{"formula": "YSc2GaN4", "sg": "I-4m2, no. 119", "xc": "PET-OMAD-S (machine-learned potential)", "remark": "without LO-TO splitting", "highest optical phonon frequency at Γ [cm⁻¹]": 595}
{"formula": "Ge2SSe", "case": "2D slab", "xc": "DFT (PBEsol)", "remark": "without LO-TO splitting", "highest optical phonon frequency at Γ [cm⁻¹]": 312}
{"formula": "hexagonal La2O3", "sg": "P-3m1", "lab value": "highest zone-centre phonon 408 cm⁻¹ (single crystal, Raman spectroscopy)", "xc": "DFT (PBEsol)", "remark": "without LO-TO splitting", "highest optical phonon frequency at Γ [cm⁻¹]": 439}
{"formula": "Sc4AlN5", "sg": "I4/mmm, no. 139", "case": "external pressure of 2.5 GPa", "xc": "DFT (PBE)", "remark": "without LO-TO splitting", "highest optical phonon frequency at Γ [cm⁻¹]": 751}
{"formula": "Fe7Co", "sg": "Cmmm", "xc": "MACE-MPA-0 (machine-learned potential)", "remark": "without LO-TO splitting", "highest optical phonon frequency at Γ [cm⁻¹]": 272}
{"formula": "Pb3SSeTe", "sg": "P3m1", "xc": "MACE-MPA-0 (machine-learned potential)", "remark": "without LO-TO splitting", "highest optical phonon frequency at Γ [cm⁻¹]": 214}
{"formula": "Rb4HCl3", "sg": "P4/mmm", "xc": "DFT (PBEsol)", "remark": "without LO-TO splitting", "highest optical phonon frequency at Γ [cm⁻¹]": 536}
{"formula": "rock-salt LiBr", "sg": "Fm-3m", "case": "+5.4% shear strain between [001] and [110]", "lab value": "LiBr (Fm-3m): highest zone-centre phonon 171 cm⁻¹ (film, 295 K, far-infrared transmission minimum)", "xc": "PET-OMat-S (machine-learned potential)", "remark": "without LO-TO splitting", "highest optical phonon frequency at Γ [cm⁻¹]": 143}
{"formula": "ScGaTe2H2", "sg": "Pmm2", "xc": "PET-MAD-S 1.6 (machine-learned potential)", "remark": "without LO-TO splitting", "highest optical phonon frequency at Γ [cm⁻¹]": 1514}
{"formula": "BaAgBi", "sg": "P6_3/mmc, no. 194", "xc": "DFT (r2SCAN)", "remark": "without LO-TO splitting", "highest optical phonon frequency at Γ [cm⁻¹]": 122}
{"formula": "cubic perovskite CsPbF3", "xc": "DFT (PBE)", "remark": "without LO-TO splitting", "highest optical phonon frequency at Γ [cm⁻¹]": 155}
{"formula": "Hf2V2Si3Ge", "sg": "Pm, no. 6", "xc": "SevenNet-l3i5 (machine-learned potential)", "remark": "without LO-TO splitting", "highest optical phonon frequency at Γ [cm⁻¹]": 452}